[SCAN0] CO2 [Cmce], at 4 GPa: theoretical smallest direct gap = 10.59 eV
[LDA] TiSn2S4Se2 [Cm, #8], fixed ZrSn2S4Se2 cell: theoretical smallest direct gap = 0.464 eV
[HSE06] Sn2Ge2SeSTe2 [Pm, #6], at a pressure of 2 GPa: theoretical smallest direct gap = 0.403 eV
[HSE06] Cu4CdHgBr8 [Amm2, #38]: theoretical smallest direct gap = 1.601 eV, median energy of the optical transitions = 7.822 eV
[r2SCAN] scheelite-type SrMoO4, at a pressure of 16 GPa: theoretical smallest direct gap = 4.090 eV
[PBEsol] Ge4RuP4 [P1, #1]: theoretical smallest direct gap = 1.158 eV
[LDA] C6FI2N3O6 [C2, #5], -1% strain applied along the [001] axis: theoretical smallest direct gap = 1.991 eV
[PBEsol+D3(BJ)] C28H24N2O4S4 [P-1], at 2 GPa: theoretical smallest direct gap = 1.167 eV
[HSE06] ZnO [F-43m], +2.25% shear strain between [110] and [001]: theoretical smallest direct gap = 2.364 eV, median energy of the optical transitions = 9.110 eV [measured: unstrained ZnO (zinc blende, F-43m): band gap 3.27 eV]
[HSE06+D3(BJ)] C6H2Br2N2O [P212121, #19]: theoretical smallest direct gap = 2.860 eV
[HSE06] In2GaAl2Sb5 [I-4m2]: theoretical smallest direct gap = 0.973 eV
[B1WC] Na3TaF8 [C2/c]: theoretical smallest direct gap = 6.834 eV
[r2SCAN0+SOC] Cd4MgHgSe4Te2 [Pmm2, #25], at a pressure of 3 GPa: theoretical smallest direct gap = 1.990 eV
[HSE06+D3(BJ)] BiSe2 [C2/m, #12], ε_biax = +1.5% in the (001) plane: theoretical smallest direct gap = 1.278 eV
[ωB97X] Li2MgCl4 [Cmmm, #65]: theoretical smallest direct gap = 12.24 eV
[HSE06] Ac2O3 [P-3m1], -3% biaxial strain in the (0001) plane, other dimensions held: theoretical smallest direct gap = 5.297 eV, hole mass (harmonic mean over directions) = 1.032 m_e, energy relative to the unstrained cell = 34.56 meV/atom, mean in-plane stress, positive in tension = -10.73 GPa
[HSE06] InCuGeS3 [Ama2], on the lattice of InCuSnS3 (remark: doubtful: the result may have an error that comes from the set-up or the analysis): theoretical smallest direct gap = 1.602 eV
[revPBE0] C10F8 [P21/c, #14], at a pressure of 1 GPa: theoretical smallest direct gap = 4.734 eV
[evGW0@r2SCAN] ordered GeSe0.5Te0.5, two-dimensional structure, uniaxial strain of +3% parallel to the shortest primitive vector, no Poisson relaxation: theoretical smallest direct gap = 1.370 eV
[HSE06] Mg6TiO8 [Fm-3m], +2% uniaxial strain along [001]: theoretical smallest direct gap = 5.576 eV, hole mass (harmonic mean over directions) = 1.845 m_e, energy relative to the unstrained cell = 2.391 meV/atom, uniaxial stress, positive in tension = 3.747 GPa
[HSE06] Pb2MgSe3 [Immm, #71], ε_biax = +1% in the (001) plane: theoretical smallest direct gap = 1.624 eV, hole mass (harmonic mean over directions) = 0.211 m_e, energy relative to the unstrained cell = 1.609 meV/atom, mean in-plane stress, positive in tension = 0.986 GPa
[revTPSS] m-ZrO2: theoretical smallest direct gap = 3.773 eV [measured: smallest direct gap 5.3 eV (monoclinic, electron energy loss spectroscopy)]
[r2SCAN-L] In2Al5Sb6As [R3m, #160], ε_biax = -1.5% in the (0001) plane: theoretical smallest direct gap = 0.178 eV
[mBEEF] Li3VO4 [P2/c, #13]: theoretical smallest direct gap = 2.696 eV [measured: Li3VO4 (Pmn21): optical gap 3.87 eV (single crystal, UV-visible transmission edge)]
[MS-B86bl] C10H6Br2N2O4 [P-1, #2], at a pressure of 2 GPa: theoretical smallest direct gap = 1.618 eV
[TPSS] CsBaHgBi [F-43m, #216]: theoretical smallest direct gap = 0.988 eV
[HSE06] Sn2Ge6Se6TeS [Imm2, #44]: theoretical smallest direct gap = 0.616 eV
[HSE06] CsCu2P [I41/amd, #141]: theoretical smallest direct gap = 2.104 eV
[HSE06] 4H-GeC, -1.5% strain applied along the [0001] axis: theoretical smallest direct gap = 4.066 eV, hole mass (harmonic mean over directions) = 0.401 m_e
[DD-r2SCANH] C2H6Cl2SO [P21], at 2 GPa: theoretical smallest direct gap = 4.897 eV
[HSE06] ordered In0.25Ga0.75N [R3m, #160]: theoretical smallest direct gap = 1.747 eV [measured: In0.25Ga0.75N (alloy, P63mc): band gap 2.55 eV (film, 105 nm, 295 K, optical transmission)]
[HSE06+D3] PdN2F14 [I4/m, #87]: theoretical smallest direct gap = 4.774 eV